| formula | space group | case | functional | remark | result | experiment |
|---|---|---|---|---|---|---|
| Co1 Mo8 Sb4 Si2 | I-42m | - | PBE | - | highest spin moment of any atom 0.000 Bohr magnetons | - |
| gallium selenide (GaSe) | - | 2D sheet, on the lattice of GaS | PW91 | - | CBM effective mass 0.60 m0 | - |
| Mo3 Nb1 S8 | Pmm2 | +2.4% biaxial strain in the (010) plane | PBE+D3(BJ) | - | computed E_gap 0.00 eV | - |
| K2TaNbO6 | Pmm2 | - | MACE-MPA-0 (machine-learned potential) | - | formation energy from the elements -2.71 eV/atom | - |
| Ca3In2Sb4 | Pnnm | - | PBEsol | - | density 5.160 g/cm3; mean distance to the closest neighbouring atom 2.952 Å; unit-cell edge length a 6.777 Å; unit cell dimension b 16.84 Å; cell parameter along the c axis 4.721 Å; mean radius of the first coordination shell around the antimony site 3.119 Å | - |
| O6 Si2 Ti1 | C222 | -2.25% biaxial strain in the (100) plane | PBEsol | - | volume 15.5 Å³ per atom | - |
| wurtzite indium nitride | P63mc | +1.5% biaxial strain in the (0001) plane | SevenNet-l3i5 (machine-learned potential) | - | strain energy 5.093 meV per atom; half-trace of the in-plane stress tensor (compression negative) 3.307 GPa | - |
| Pb1 Si9 | I-4 | +1.8% shear strain between [110] and [001] | GFN1-xTB (tight binding) | doubtful: the gap is so narrow that the bands may be inverted | CBM effective mass 0.66 m0 | - |
| Ge1 O6 Si2 | C2 | +1.6% biaxial strain in the (100) plane, other dimensions held | PBE | - | computed E_gap 4.70 eV | - |
| Ba4TiCr3O12 | Cmmm | - | PBE+U | - | formation energy from the elements -2.77 eV/atom | - |
| zinc-blende copper(I) chloride | F-43m | +3% uniaxial strain along [110] | PBE | - | density 4.092 g/cm3; mean distance to the closest neighbouring atom 2.350 Å; distance from chlorine to the closest atom in its first coordination shell 2.350 Å; largest Cl–ligand distance in the first coordination shell 2.362 Å | unstrained CuCl (nantokite, F-43m): density 4.14 g/cm³ (measured specific gravity) |
| Cr2 O4 Pb1 | Ama2 | - | r²SCAN | - | computed E_CBM − E_VBM over the mesh k-points only (may exceed the true E_g, taken as 0 if below 0.1 eV) 0.00 eV | - |
| zinc silicate (Zn2SiO4) | Pbam | - | PBE | - | computed lowest direct bandgap 2.391 eV | Zn2SiO4 (willemite, R-3): band gap 5.4 eV |
| Co7Ni | Pmm2 | +1.5% biaxial strain in the (001) plane | PBEsol | - | D(E) averaged from about 0.2 eV below to about 0.2 eV above E_F 0.859 states/eV per atom; spin polarisation near the Fermi level -62.42 %; highest spin moment of any atom 1.614 Bohr magnetons; strain energy 6.018 meV per atom; half-trace of the in-plane stress tensor (compression negative) 5.999 GPa | - |
| Hf4 Ni4 Si7 | I4/mmm | - | PBE | - | highest spin moment of any atom 0.000 Bohr magnetons | - |
| Fe1 Nb1 O6 Pb2 | P4/mmm | -1% biaxial strain in the (100) plane | PBE | - | volume 12.9 Å³ per atom | - |
| Au3 Cu1 Sn4 | P-3m1 | -1% biaxial strain in the (0001) plane | PET-OMat-S (machine-learned potential) | - | volume 22.5 Å³ per atom | - |
| PtCoOSe | R3m | -2.4% biaxial strain in the (10-10) plane | PBE | - | cell parameter along the c axis 19.52 Å; density 10.37 g/cm3; mean distance to the closest neighbouring atom 2.051 Å; distance from oxygen to the closest atom in its first coordination shell 1.972 Å; largest O–ligand distance in the first coordination shell 2.059 Å; strain perpendicular to the (10-10) plane 3.166 % | - |
| indium arsenide (InAs) | Cmcm | - | GFN1-xTB (tight binding) | doubtful: it relaxed to a cell whose proportions differ from the given one's by over 8% | ΔE relative to P4/mmm -644.2 meV per atom | - |
| HfAu2 | I4/mmm | at 8 GPa | MACE-MPA-0 (machine-learned potential) | - | softest optical mode frequency at q = 0 (negative if unstable) 114.2 cm⁻¹ | - |
| murdochite-type Ni6MnO8 | Fm-3m | -1.5% uniaxial strain along [110], other dimensions held | MACE-MPA-0 (machine-learned potential) | not the ground state | strain energy 2.088 meV per atom; uniaxial normal stress (compression negative) -4.399 GPa | - |
| BaMgS2 | R-3m | - | MACE-MPA-0 (machine-learned potential) | - | softest optical mode frequency at q = 0 (negative if unstable) 103.9 cm⁻¹ | - |
| Cd1 Mo1 O6 Si1 | P312 | - | PBEsol | - | softest optical mode frequency at q = 0 (negative if unstable) -39.19 cm⁻¹; one-third of the trace of the high-frequency dielectric tensor 5.442; long-wavelength index of refraction (isotropic average) 2.333; birefringence n_∥ − n_⊥ relative to the optic axis -0.275 | - |
| TiAg | P-6m2 | - | AM05 | - | volume 16.5 Å³ per atom | TiAg (P4/mmm): volume 17.17 Å³/atom (diffraction) |